Computed values

bcc Fe (Im-3m), +3% biaxial strain in the (111) plane / GGA-PBEsol / volume 11.3 Å³ per atom [expt.: unstrained Fe (Im-3m): volume 11.78 Å³/atom (298 K, diffraction)]
NbWTe4, sheet / GGA-PBEsol / work function 4.99 eV
SnSi7 (P21/m), -1.6% uniaxial strain along [001] / GFN1-xTB (tight binding) / density of states within about 0.4 eV of the Fermi level 0.123 states/eV per atom / energy relative to the unstrained cell 2.109 meV/atom / uniaxial stress, positive in tension -1.930 GPa
TeSe (P3221, no. 154), +1.6% biaxial strain in the (0001) plane / r²SCAN+rVV10 / volume 31.0 Å³ per atom
rock-salt ScSe (Fm-3m) / GGA-PBE / density of states within about 0.2 eV of the Fermi level 0.640 states/eV per atom / mean Fermi velocity 6.268 10⁵ m/s / shear modulus (Hill average) 38.79 GPa / Young's modulus (Hill average) 100.6 GPa / elastic constant C11 196.1 GPa / elastic constant C12 25.39 GPa
ThCr2Si2-type BaRu2As2 / PW91 / density of states within about 0.2 eV of the Fermi level 0.342 states/eV per atom
WS2, 2D form, +1.6% uniaxial strain in its plane, at right angles to a shortest lattice vector / GGA-PBE / energy relative to the unstrained cell 3.041 meV/atom / uniaxial stress, positive in tension 2.116 N/m
InGa2As2Sb (P3m1, no. 156), +2.4% uniaxial strain along [1-100] / r2SCAN meta-GGA / volume 27.1 Å³ per atom
In3Ga3Al2As8 (P3m1, no. 156), +1.2% biaxial strain in the (0001) plane / GFN1-xTB (tight binding) / volume 24.5 Å³ per atom
B2NSb (P-6m2, no. 187) / DFT-LDA / formation energy 1.57 eV per atom
ordered In0.25Al0.75As (R3m, no. 160), +0.8% biaxial strain in the (0001) plane / GGA-PBE / lattice constant a 4.164 Å / lattice constant c 40.38 Å / density 4.071 g/cm³ / mean distance to the nearest neighbour 2.502 Å / shortest distance from In to its first shell of neighbours 2.609 Å / longest distance from In to its first shell of neighbours 2.671 Å
TiW3CN3 (P3m1, no. 156) / PET-OMat-S (machine-learned potential) / formation energy -0.45 eV per atom
W2NbMoGe2Si6 (Pm, no. 6), +2% biaxial strain in the (001) plane / GGA-PBEsol / volume 14.4 Å³ per atom
Cs2LiInI6 (P4/mmm), at 1 GPa / GGA-PBEsol / volume 38.7 Å³ per atom
LiBi (P4/mmm) / r2SCAN meta-GGA / volume 24.1 Å³ per atom
W2S3Se (P3m1), at 1.5 GPa / PBEsol0 / calculated smallest direct gap 2.583 eV